DFT results

Within MACE-MPA-0 (machine-learned potential), ZrWTi2 (Fm-3m) is found to have an E_f of 0.13 eV atom⁻¹.

trigonal V5WN3 (P3m1, trigonal) was studied in vdW-DF2, where its E_f equals -0.62 eV atom⁻¹.

Within GGA-PBEsol, orthorhombic Cu4CoCdO6 (Pmm2, orthorhombic) (remark: not the ground state) is found to have an E_f of -0.63 eV atom⁻¹.

Within GGA-PBEsol, tetragonal FeSrGe (P4/nmm, tetragonal) (remark: not the ground state) is found to have an E_f of -0.30 eV atom⁻¹.

Within vdW-DF-cx, monoclinic GaZn3Pd3Ba3Si2 (Cm, monoclinic) is found to have an E_f of -0.49 eV atom⁻¹.

Within r2SCAN+rVV10, Fe4CoNiB4 (C2/m) is found to have an E_f of -0.19 eV atom⁻¹.

tetragonal Bi2Ag2O2SSe (P4mm, tetragonal) was studied in SevenNet-0+D3(BJ) (machine-learned potential), where its E_f equals -0.74 eV atom⁻¹.

Within MACE-MPA-0 (machine-learned potential), marcasite-type ruthenium diantimonide (Pnnm, orthorhombic) is found to have an E_f of -0.26 eV atom⁻¹. Experimentally, it has a formation enthalpy of -50.39 kJ/mol, or -0.1741 eV/atom (powder, high-temperature direct synthesis calorimetry).

Within HSE, trigonal Ga2In4Sb5As (P3m1, trigonal) (remark: doubtful: it includes the strain energy of another functional's geometry) is found to have an E_f of -0.23 eV atom⁻¹.

Within PET-OMat-S (machine-learned potential), monoclinic Sn2HfSe6 (C2/m, monoclinic) (remark: doubtful: it includes the strain energy of another functional's geometry) is found to have an E_f of -0.63 eV atom⁻¹.

Within HSE, HgIn2PbBr4 (C2/m) is found to have an E_f of -0.77 eV atom⁻¹.

cubic SnMoO4 (P2_13, cubic) was studied in HSE, where its E_f equals -1.74 eV atom⁻¹.

Within r²SCAN, CaCu2SiSe2Te2 (C2) is found to have an E_f of -0.61 eV atom⁻¹.

Within LDA, tetragonal Bi2ZnMgLi2 (P-4m2, tetragonal) is found to have an E_f of -0.33 eV atom⁻¹.

tetragonal ZnAgY4 (P4/mmm, tetragonal) was studied in r²SCAN, where its E_f equals -0.22 eV atom⁻¹.

Within PET-MAD-S 1.6 (machine-learned potential), orthorhombic Pb3SnCaS5 (Imm2, orthorhombic) is found to have an E_f of -0.99 eV atom⁻¹.